DFT results

| compound | symmetry | system | theory | remark | computed E$_{g}$ [eV] | measured |
|---|---|---|---|---|---|---|
| GaYN$_{2}$ | #115 | - | DFT (LDA) | - | 0.43 | - |
| PdAs2 | Pa-3 | - | DFT-PBEsol | - | 0.00 | - |
| hcp Zn | P63/mmc | -1.2% biaxial strain in the (0001) plane | DFT-PBEsol | - | 0.00 | unstrained Zn (P63/mmc): band gap = 0 eV (a metal, no gap) |
| RbBiS2 | R-3m | - | GW (G₀W₀@PBEsol) | - | 2.12 | band gap = 1.36 eV (300 K, thermal gap) |
| WTiSi | #156 | - | DFT-PBEsol | - | 0.00 | - |
| fluorite-type HgF$_{2}$ | - | - | HSE06@PBE | - | 2.97 | - |
| TlBr | #225 | in the unit cell of TlCl | GW (G₀W₀@PBE) | - | 2.41 | unstrained TlBr (cubic, Pm-3m): band gap = 2.68 eV (298 K) |
| quartz (SiO$_{2}$) | #152 | +3.6% uniaxial strain parallel to [0001] | HSE06@PBE | - | 7.57 | unstrained SiO2 (quartz, P3121): band gap = 9.0 eV (approximate) |
| delafossite RhCuO$_{2}$ | - | biaxially strained by +0.8% in the (0001) plane | optB88-vdW | - | 0.65 | unstrained RhCuO2 (3-layer polytype, R-3m): band gap = 1.9 eV (powder, absorption edge in diffuse reflectance) |
| rock-salt BaO | #225 | - | GW (G₀W₀@PBE) | - | 3.06 | band gap = 3.8 eV |
| TiMoN2 | P-6m2 | - | rSCAN | - | 0.00 | - |
| CaAl2Ga2 | P-3m1 | - | DFT-r2SCAN | - | 0.00 | - |
| Al3PAs2 | I-4m2 | - | GW (G₀W₀@PBE) | - | 2.09 | - |
| 3C-SiC | F-43m | - | HSE06@PBE | - | 2.26 | band gap = 2.3 eV |
| rock-salt ScN | - | - | DFT-r2SCAN | - | 0.35 | band gap = 0.9 eV |
| antifluorite Li$_{2}$Te | #225 | 4.5 GPa | HSE06@PBE | - | 2.93 | - |
| YPO4 | I41/amd | on the lattice of YVO4 | DFT-PBE | - | 5.15 | unstrained YPO4 (I41/amd): band gap = 8.1 eV |
| K$_{2}$IBr | #123 | - | HSE06@PBE | - | 5.10 | - |
| antifluorite Li2Se | Fm-3m | - | GW (G₀W₀@PBEsol) | - | 4.34 | - |
| CdTe | #36 | - | HSE06@PBE | - | 1.48 | CdTe (F-43m): band gap = 1.56 eV (0 K) |
| Al$_{3}$NiCoRu | #99 | - | DFT-PBEsol | - | 0.00 | - |
| AlPO$_{4}$ | #82 | 12 GPa | AM05 | - | 6.15 | AlPO4 (phase not stated) at ambient pressure: optical gap = 8.1 eV |
| InAuPtSn | P3m1 | - | DFT-PBEsol | - | 0.00 | - |
| TaSi$_{2}$C$_{3}$ | #156 | - | r2SCAN+SOC | - | 0.00 | - |
| zinc-blende AlP | #216 | biaxially strained by -1% in the (001) plane | DFT-HSE06 | - | 2.28 | unstrained AlP (zincblende, F-43m): band gap = 2.45 eV (298 K, indirect) |
| body-centered cubic V | - | biaxially strained by +1.5% in the (110) plane | DFT-PBE | - | 0.00 | unstrained V (Im-3m): band gap = 0 eV (a metal, no gap) |
| cristobalite-type BPO$_{4}$ | #82 | (110) biaxial strain, ε$_{∥}$ = +1.5%, ε$_{⊥}$ = 0 | DFT-r2SCAN | - | 8.11 | - |
| AlN | - | - | PBE0 | - | 6.27 | band gap = 6.2 eV (wurtzite, 300 K, direct) |
| CdMgSe$_{2}$ | #166 | - | DFT-PBE | - | 0.63 | - |
| NiHfGe | #216 | - | GW (G₀W₀@PBE) | doubtful: the step to a band edge, which was taken from another method's bands, may not hold here | 1.17 | - |
| TaHf$_{2}$C$_{3}$ | #164 | - | optB86b-vdW | - | 0.00 | - |
| blue gold (In$_{2}$Au) | - | (111) biaxial strain, ε$_{∥}$ = +3%, ε$_{⊥}$ = 0 | RPBE | - | 0.00 | unstrained In2Au (Fm-3m): band gap = 0 eV (a metal, no gap) |